As measured, NaSiBO4 (P63) has a volume of 10.25 Å³/atom (diffraction). With r2SCAN, we obtain for tetragonal NaSiBO4 in I-4 an average volume per atom of 10.7 A^3/atom.
With r²SCAN+rVV10, we obtain for tetragonal KFeN (potassium iron nitride) in P4/nmm a net spin moment of 0.00 Bohr magnetons per atom.
Calculations on monoclinic LiBe5H11 (lithium beryllium hydride) in P21/c with r2SCAN yield a density of 0.77 g/cm3 and an energy relative to competing phases of 14 meV/atom.
Calculations on triclinic Rb3Co3F14 (rubidium cobalt fluoride) in P-1 with r²SCAN+U yield a calculated band gap of 2.18 eV.
With r2SCAN, we obtain for hexagonal Y-Pd-Ga compound YPd3Ga2 in P6/mmm a density of 8.67 g/cm3, a cohesive energy E_c of 4.49 eV per atom and a DOS at the Fermi level of 0.53 per eV per atom.
Calculations on hexagonal CsMnF3 in P63/mmc with r²SCAN+U yield a density of 4.79 g/cm3 and an energy relative to competing phases of -17 meV/atom.
Calculations on monoclinic Fe3O10Te3Cl in P21/c with r²SCAN+U yield an average volume per atom of 14.5 A^3/atom.
With PBEsol+DMFT at 600 K with a fixed double counting, we obtain for orthorhombic Ti3O2F5 in Immm (double counting: fixed, kelvin: 600) a DMFT magnetic-ion character of the band-edge states (lesser of the two edge values, 0 if there is no gap or a broad band defines it) of 0.0 %.
With r²SCAN+rVV10, we obtain for monoclinic Al2TlAsO6 in C2/m a net spin moment of 0.00 Bohr magnetons per atom.
With r²SCAN+rVV10, we obtain for monoclinic Ti2ZrN3I3 in P21/m a net spin moment of 0.00 Bohr magnetons per atom.
With r2SCAN, we obtain for Tl4Pb3P4S15 in P1 a density of 4.72 g/cm3, an energy relative to competing phases of 41 meV/atom and a cohesive energy E_c of 3.36 eV per atom.
Calculations on half-Heusler SnPtTh with r2SCAN yield a density of 11.54 g/cm3, an energy relative to competing phases of -109 meV/atom and a cohesive energy E_c of 6.11 eV per atom.
With r2SCAN, we obtain for rhombohedral TiTa2C2 (titanium tantalum carbide) in R-3m a net spin moment of 0.00 Bohr magnetons per atom.
With r2SCAN, we obtain for monoclinic Os2SiO12P2 in C2/c a density of 4.73 g/cm3, an energy relative to competing phases of 66 meV/atom and a cohesive energy E_c of 5.50 eV per atom.
Calculations on orthorhombic LiC (lithium carbide) in Immm with PBE yield a G of 28 GPa and a modulus of elasticity of 70 GPa.
Calculations on monoclinic KLi2NbO4 (potassium lithium niobium oxide) in Cc with r²SCANh yield a calculated band gap of 6.06 eV.
Calculations on Fe9NbO16 in P21 with r²SCAN+U yield a largest local moment of 3.96 μB, a magnetic polarization J of 0.00 T and a lowest energy among non-FM spin configurations, referenced to FM of -172 meV per magnetic atom.
With r2SCAN, we obtain for cubic Co-Ni-Al compound Co2NiAl in F-43m a largest local moment of 1.78 μB, a magnetic polarization J of 0.92 T, an absolute spin polarisation at the Fermi level of 74 % and a lowest energy among non-FM spin configurations, referenced to FM of 12 meV per magnetic atom.
With r²SCAN+rVV10, we obtain for Sn2P2S6 in C2/c a calculated band gap of 2.40 eV.
In experiments on Ru2MnGe (Fm-3m), the ordered moment is 3.8 μB (for Mn, neutron diffraction). With r2SCAN, we obtain for tetragonal Ru2MnGe (ruthenium manganese germanide) in P4/mmm (remark: the magnetic order is undecided) a largest local moment of 3.37 μB, a magnetic polarization J of 0.68 T, an absolute spin polarisation at the Fermi level of 48 % and a lowest energy among non-FM spin configurations, referenced to FM of 4 meV per magnetic atom.
With r²SCAN+rVV10, we obtain for monoclinic HgAgSbTe3 in Cc a G of 8 GPa and a modulus of elasticity of 22 GPa.
With r²SCANh, we obtain for monoclinic TiSi2O6 in C2 a formation energy from the elements of -3.10 eV per atom.
Calculations on trigonal Rb4Au3Sb2 (rubidium gold antimonide) in P-3m1 with r2SCAN yield an average volume per atom of 37.6 A^3/atom.
Calculations on trigonal Zr2MgN2Cl4 in P-3m1 with G₀W₀@r²SCAN, before the exciton yield a one-shot GW bandgap before subtracting the exciton binding energy of 3.26 eV.
Calculations on orthorhombic NiMnGe with r²SCAN+rVV10 yield a formation energy from the elements of -0.34 eV per atom.
With PBE, we obtain for orthorhombic Nb-Zn-Bi compound Nb2ZnBi2 in Immm a density of 10.06 g/cm3, an energy relative to competing phases of 269 meV/atom, a cohesive energy E_c of 3.81 eV per atom and a DOS at the Fermi level of 0.80 per eV per atom.
Calculations on orthorhombic CaSiN2 in Pna21 with r2SCAN yield a density of 3.22 g/cm3 and a cohesive energy E_c of 5.51 eV per atom.
With r2SCAN, we obtain for Li2SiF6 in P321 an average volume per atom of 9.6 A^3/atom.
Calculations on NaMn3O6 in P1 with r2SCAN yield an average volume per atom of 10.9 A^3/atom.
Calculations on orthorhombic Mn-Rh compound MnRh2 in Pnma with r2SCAN yield a density of 10.51 g/cm3, an energy relative to competing phases of 56 meV/atom, a cohesive energy E_c of 4.94 eV per atom and a DOS at the Fermi level of 0.98 per eV per atom.
Calculations on hexagonal CsHgCl3 (cesium mercury chloride) in P63/mmc with r2SCAN yield a calculated band gap of 2.74 eV.
Calculations on monoclinic Mn2Sc7S10 (manganese scandium sulfide) in C2/m with r²SCAN+rVV10 yield a calculated band gap of 0.00 eV.